| formula | symmetry | system | method | remark | result | measured |
|---|---|---|---|---|---|---|
| Fe3InO6 | R3 | on the lattice of Fe3GaO6 | GGA-PBE | - | magnetic moment per atom 0.50 μ_B/atom | - |
| NbIrS$_{4}$ | - | nanosheet, keeping the TaNbS$_{4}$ lattice | HSE | - | E$_{vac}$ − E$_{CBM}$ 4.54 eV | - |
| ordered MoS$_{1.5}$Te$_{0.5}$ | P3m1, no. 156 | biaxial ε$_{∥}$ = -4.5%, (0001) plane | HSE06@PBE | - | calculated VBM–CBM gap 0.98 eV | - |
| 4H-carborundum | P6$_{3}$mc, no. 186 | biaxial ε$_{∥}$ = +3.6%, (0001) plane | r²SCAN | - | mean atomic volume 11.1 Å³/atom | unstrained SiC (R3m): volume = 10.33 Å³/atom (diffraction) |
| Sn$_{4}$AsF$_{4}$Cl | Cm, no. 8 | biaxial ε$_{∥}$ = +3%, (010) plane | rev-vdW-DF2 | - | elastic strain energy 4.305 meV per atom; average of the two in-plane principal stresses (tension taken as positive) 1.282 GPa | - |
| Na$_{2}$GeO$_{2}$ | C2/c, no. 15 | - | GGA-PBEsol | - | crystal density 2.983 g/cc; mean distance to the closest neighbouring atom 2.014 Å; lattice parameter a 7.034 Å; unit-cell parameter b 10.21 Å; c-axis length 5.556 Å; angle between the a and c axes of the conventional cell 122.9 degrees | - |
| ZnAg$_{2}$Li$_{4}$Ge | R3m, no. 160 | - | SevenNet-0 (machine-learned potential) | without LO-TO splitting | maximum zone-center phonon frequency (no LO-TO splitting) 295 cm-1 | - |
| GeSiAs2Cl2 | C2 | +2.25% biaxial strain in the (001) plane | PBE+D3(BJ) | - | mean atomic volume 30.0 Å³/atom | - |